Calculated properties

3R-MoSSe in R3m
functional: r2SCAN+D3(BJ)
remark: doubtful
atomic volume: 19 Å^3/atom

orthorhombic BaPbTi2O6 in Pmm2, -3% biaxial strain parallel to (100)
functional: r2SCAN
remark: doubtful: it relaxed to a cell whose proportions differ from the given one's by over 8%
atomic volume: 12 Å^3/atom

purple plague (gold dialuminide), at 5 GPa
functional: MACE-MPA-0 (machine-learned potential)
atomic volume: 18 Å^3/atom
experiment: AuAl2 (Fm-3m) at ambient pressure: volume 18.00 Å³/atom (diffraction)

orthorhombic strontium titanium trioxide (SrTiO3) in Amm2
functional: MACE-MPA-0 (machine-learned potential)
atomic volume: 12 Å^3/atom
experiment: SrTiO3 (Pm-3m): volume 11.91 Å³/atom (diffraction)

trigonal MnFeNi in P3m1, ε_[0001] = -2.25%, uniaxial
functional: MEAM (force field)
atomic volume: 12 Å^3/atom

monoclinic MgZnSe2 in Cm, ε_[001] = -2.4%, uniaxial
functional: PET-OMat-S (machine-learned potential)
atomic volume: 25 Å^3/atom

Ti2AlC MAX phase
functional: PBE
atomic volume: 14 Å^3/atom

orthorhombic VTaO4 in Cmmm, +0.5% biaxial strain parallel to (100)
functional: PET-OMat-S (machine-learned potential)
atomic volume: 12 Å^3/atom

rhombohedral arsenic (As) in R-3m
functional: PBE+D3
atomic volume: 20 Å^3/atom
experiment: As (Cmce): volume 22.13 Å³/atom (diffraction)

MgV2O4 in I41/amd
functional: CHGNet 0.3.0 (machine-learned potential)
atomic volume: 11 Å^3/atom
experiment: MgV2O4 (Fd-3m): volume 10.66 Å³/atom (diffraction)

tetragonal LuRh2InBi in I4mm
functional: PBEsol
atomic volume: 23 Å^3/atom

chalcopyrite CuInS2 in I-42d
functional: PBE
atomic volume: 22 Å^3/atom
experiment: volume 21.20 Å³/atom (diffraction)